Computed values

Formula & Space group & Case & Method & Remark & Result & experiment \\
\hline
C4H12Ge & Pnma & - & rVV10 & - & V/N 9.2 A^3/atom & - \\
Ca1 Cd3 O4 & Cmmm, #65 & +1% (001) biaxial strain, out-of-plane dimension fixed & DFT-PBEsol & doubtful: the gap is so narrow that the bands may be crossed or inverted & theoretical lowest direct bandgap 0.133 eV & - \\
ordered Hg₀.₈Zn₀.₂Se₀.₂Te₀.₈ & I4̄m2, #119 & -1% (001) biaxial strain & SOGGA & - & strain energy per atom 0.901 meV per atom; mean in-plane stress σ∥ (positive = tensile) -0.444 GPa & - \\
Al4 In2 P5 Sb1 & P3m1, #156 & +1% (101̄0) biaxial strain & vdW-DF-cx & - & theoretical Eg 0.19 eV & - \\
Al4 Au1 Ni2 & R3̄m, #166 & - & DFT (LDA) & - & near-Fermi-level density of states (DOS, window half-width ≈ 0.2 eV) 0.441 states/eV per atom & - \\
C3 Ge5 Pb1 Si7 & R3m, #160 & - & PET-MAD-S 1.6 (machine-learned potential) & - & shear modulus (VRH average) 51.36 GPa; VRH-averaged elastic modulus E 130.2 GPa; elastic constant C11 159.8 GPa; elastic constant C12 57.03 GPa; elastic constant C13 50.30 GPa; elastic constant C33 208.7 GPa & - \\
baddeleyite (ZrO₂) & - & shear strain of +4.5% between the [100] and [010] directions & DFT-HSE06 & - & theoretical lowest direct bandgap 5.348 eV; strain energy per atom 9.739 meV per atom; σ_shear 5.869 GPa & unstrained ZrO2 (monoclinic, P21/c): smallest direct gap = 5.3 eV (electron energy loss spectroscopy) \\
alpha-N & Pa3̄, #205 & - & rev-vdW-DF2 & doubtful: two programs disagree under rev-vdW-DF2 & V/N 21.4 A^3/atom & - \\
Fe5 Mn1 Pt4 & P4/mmm, #123 & - & PBEsol+SOC & - & near-Fermi-level density of states (DOS, window half-width ≈ 0.2 eV) 0.708 states/eV per atom; max. atomic spin moment ms 3.244 μ_B; maximum absolute local orbital moment 0.064 μ_B & - \\
Hf2 Ni1 Pt1 Si4 & Pm, #6 & +0.75% (001) biaxial strain & DFT-PBEsol & - & near-Fermi-level density of states (DOS, window half-width ≈ 0.2 eV) 0.299 states/eV per atom; strain energy per atom 1.246 meV per atom; mean in-plane stress σ∥ (positive = tensile) 1.733 GPa & - \\
Sc3InN4 & Pm-3m & +2% biaxial strain in the (001) plane, other dimensions held & DFT-PBEsol & - & strain energy per atom 12.71 meV per atom; mean in-plane stress σ∥ (positive = tensile) 8.605 GPa & - \\
As1 Cs4 I1 & Imma, #74 & - & DFT-PBEsol & - & ω_max(Γ) of the simulation cell 109.9 cm⁻¹; energy relative to the R3̄m ordering -4.930 meV per atom & - \\
Lu1 Se4 Ta1 & P2/c, #13 & - & DFT-HSE06 & - & theoretical Eg 1.16 eV & - \\
Ag2 Al1 & Cmmm, #65 & uniaxial strain ε = -1% along [010] & DFT-PBEsol & - & near-Fermi-level density of states (DOS, window half-width ≈ 0.2 eV) 0.260 states/eV per atom & - \\
Y2Ir2Co & Immm & at 15 GPa & WC & - & V/N 17.2 A^3/atom & - \\
ordered Rb₁.₅KLi₀.₅Sb & R3̄m, #166 & - & DFT-r2SCAN & - & V/N 39.8 A^3/atom & - \\
Fe1 Ga1 Hf1 Pd1 & I4̄m2, #119 & shear strain of +3.6% between the [001] and [110] directions & rev-vdW-DF2 & - & near-Fermi-level density of states (DOS, window half-width ≈ 0.4 eV) 0.565 states/eV per atom; max. atomic spin moment ms 1.258 μ_B & - \\
Ba2 O5 Sc2 & P4/mmm, #123 & 6 GPa & HLE16 & doubtful & directionally averaged hole effective mass (harmonic mean) 1.498 m₀ & - \\
Heusler MnFe₂Si & - & - & BEEF-vdW & - & compression modulus 234 GPa & - \\
In1 K1 Se2 & R3̄m, #166 & - & mBEEF & - & V/N 27.8 A^3/atom & In1 K1 Se2 (C2/c): volume = 31.17 Å³/atom (diffraction) \\
Nb1 Se8 Ti3 & P6̄m2, #187 & - & rev-vdW-DF2 & - & heat of formation -0.99 eV/atom & - \\
B2 Fe3 In2 & Cmmm, #65 & ferromagnetic order & DFT-PBEsol & - & heat of formation -0.05 eV/atom & - \\
MgY2Zn2Cd2 & P1 & - & DFT-r2SCAN & - & V/N 22.1 A^3/atom & - \\
Ga2 In4 Se3 Te3 & P3m1, #156 & 2 GPa & MN12-SX & - & theoretical lowest direct bandgap 0.769 eV & - \\
ordered Hf₁.₅Zr₀.₅CTe & P3m1, #156 & - & DFT-PBEsol & - & V/N 17.2 A^3/atom & - \\
Al1 Cd1 Cu1 Se3 & Cm, #8 & - & DFT-HSE06 & - & theoretical lowest direct bandgap 1.384 eV & - \\
Cr2Se3 & P-31c & +2% biaxial strain in the (0001) plane & PBEsol+DMFT & - & theoretical Eg 0.00 eV & - \\
In2Ga2Te3Se3 & Cm & - & PBEsol+D3 & doubtful: it includes the strain energy of another functional's geometry & heat of formation -0.37 eV/atom & - \\
Al1 Hf1 Mg1 O6 Sc1 & R3, #146 & - & MACE-MPA-0 (machine-learned potential) & - & lowest ω_opt(Γ) (< 0 if imaginary) 176.7 cm⁻¹ & - \\
Ba2CaSeO6 & Fm-3m & - & vdW-DF3-opt2 & - & Poisson's ratio νH in the Hill approximation 0.242; polycrystalline longitudinal sound velocity 6.104 km s⁻¹; transverse sound velocity vt of the polycrystalline aggregate 3.560 km s⁻¹; elastic Debye temperature θD 488.9 K & - \\
Co1 V1 & Pm3̄m, #221 & uniaxial strain ε = -1.5% along [111] & v2-sregTM & - & near-Fermi-level density of states (DOS, window half-width ≈ 0.2 eV) 0.677 states/eV per atom; average Fermi velocity 3.012 10⁵ m/s; spin polarization near the Fermi level 65.28 %; max. atomic spin moment ms 1.325 μ_B & - \\
Ag1 Au1 In6 Ni4 & P2/m, #10 & - & BEEF-vdW & - & near-Fermi-level density of states (DOS, window half-width ≈ 0.4 eV) 0.505 states/eV per atom & - \\